Computed values

Formula & Symmetry & Functional & Result & expt. \\
\hline
Ca3CuAg & P2_1/m & r2SCAN & shear modulus μ 13.1 GPa; Young's modulus E 34.6 GPa; Poisson ratio 0.32; mass density 3.47 g cm⁻³; bulk modulus B 31.2 GPa; universal anisotropy factor A_U 1.5 & - \\
Ba2PdTaO6 & Fm-3m & HSE06 & largest magnitude of the magnetisation integrated over one Pd-centred atomic sphere 0.67 μB & - \\
VMoAu & C2/m & r2SCAN & V 3d partial density of states at the Fermi level per eV per V atom 0.76; Mo 4d partial density of states at the Fermi level per eV per Mo atom 0.36; Au 5d partial density of states at the Fermi level per eV per Au atom 0.12 & - \\
Bi3In3S8 & R-3m & r²SCAN+rVV10 & plasma energy 2.91 eV; rms band velocity at the Fermi level 6.28 ×10⁵ m/s; interconnect figure of merit ρλ 37.1 ×10⁻¹⁶ Ω m²; lowest free-carrier plasma energy 2.34 eV; plasma frequency along the direction where it is highest 3.16 eV; ρλ product along the best axis 32.1 ×10⁻¹⁶ Ω m² & - \\
Re3Se4Cl & P-1 & r²SCAN+rVV10 & 24 component of the elastic stiffness tensor in Voigt notation -0.8 GPa; 25 component of the elastic stiffness tensor in Voigt notation -0.2 GPa; 26 component of the elastic stiffness tensor in Voigt notation 0.5 GPa; 34 component of the elastic stiffness tensor in Voigt notation 5.5 GPa; 35 component of the elastic stiffness tensor in Voigt notation 3.2 GPa; 36 component of the elastic stiffness tensor in Voigt notation -4.4 GPa & - \\
PdIrBr6 & C2/m & r²SCAN+rVV10 & Pd 4d partial density of states at the Fermi level per eV per Pd atom 0.24; Ir 5d partial density of states at the Fermi level per eV per Ir atom 1.90; Br 4p partial density of states at the Fermi level per eV per Br atom 0.40 & - \\
C8H9BCuF6N4 & P4/nbm & HSE06 & theoretical band-gap energy 3.9 eV & - \\
Cs2SnGeI6 & Fm-3m & HSE06 & theoretical minimum direct energy gap 0.60 eV; theoretical SOC-corrected band gap 0.26 eV; theoretical min. direct gap (incl. SOC) 0.26 eV & Cs2SnGeI6 (alloy, R3m): band gap 1.5 eV (film, optical absorption) \\
Y2(SO4)3 & C2/c & r²SCAN + spin-orbit coupling & valence-band spin-splitting energy 0.00 meV; spin-splitting parameter α of the valence band 0.00 eV Å; conduction-band spin splitting 0.00 meV; spin-splitting coefficient α_CB 0.00 eV Å & - \\
CoNi2Zn & Cmmm & r2SCAN & per-atom electron population of the occupied Co(3d) states 7.7; occupied Co 3d band centre relative to E_F -2.99 eV; per-atom electron population of the occupied Ni(3d) states 8.9; occupied Ni 3d band centre relative to E_F -2.04 eV; per-atom electron population of the occupied Zn(3d) states 10; occupied Zn 3d band centre relative to E_F -7.56 eV & - \\
KSr2OsO5 & Immm & r2SCAN & V_zz at the K nucleus 2.94 ×10²¹ V/m²; η of the EFG at K 0.07; K quadrupolar coupling magnitude 4.28 MHz; highest K NQR frequency 2.14 MHz; V_zz at the Sr nucleus 4.64 ×10²¹ V/m²; η of the EFG at Sr 0.51 & - \\
Ti6GeSi2 & P-62m & r2SCAN & 11 component of the elastic stiffness tensor in Voigt notation 270 GPa; 12 component of the elastic stiffness tensor in Voigt notation 91.8 GPa; 13 component of the elastic stiffness tensor in Voigt notation 100 GPa; 33 component of the elastic stiffness tensor in Voigt notation 195 GPa; 44 component of the elastic stiffness tensor in Voigt notation 99.7 GPa & - \\
Ca3Pt2Au & P4/mmm & r2SCAN & theoretical SOC-corrected band gap 0.00 eV & - \\
K2PbCuF8 & P-1 & r2SCAN & formation energy per atom -2.4 eV per atom & - \\
Ni2PdF6 & P42/mnm & r²SCAN+U & VB1–VB2 splitting in the spin channel of the VBM 0.04 eV & - \\
PdSnBi & F-43m & r²SCAN+rVV10 & real part of the dielectric function at 633 nm -8.6; imaginary part of the dielectric function at 633 nm 17 & - \\